We ran DFT (LDA) on Ni3Al4 (C2/m) (remark: doubtful: it includes the strain energy of another functional's geometry) and found that its ΔHf is -0.5 eV per atom.
When Pd2Ga (P-62m) is calculated with DFT-r2SCAN, the ΔHf is -0.6 eV per atom. As measured, Pd2Ga (Pnma) has a formation enthalpy of -193.2 kJ/mol (powder, direct synthesis calorimetry).
When Hf2ZrSiO8 (Amm2) is calculated with DFT-PBEsol, the ΔHf is -3.1 eV per atom.
We ran rSCAN on Na2Cl3 (R-3c) (remark: doubtful: it includes the strain energy of another functional's geometry) and found that its ΔHf is -1.4 eV per atom.
We ran AM05 on LiCaP (P-62m) and found that its ΔHf is -1.0 eV per atom.
When Cd2SSe (P3m1) is calculated with SevenNet-l3i5 (machine-learned potential), the ΔHf is -0.6 eV per atom.
When Sr2RuSnO6 (C2/m) is calculated with SevenNet-l3i5 (machine-learned potential), the ΔHf is -2.0 eV per atom.
We ran DFT-r2SCAN on Nb3TaCN3 (Pmm2) and found that its ΔHf is -1.0 eV per atom.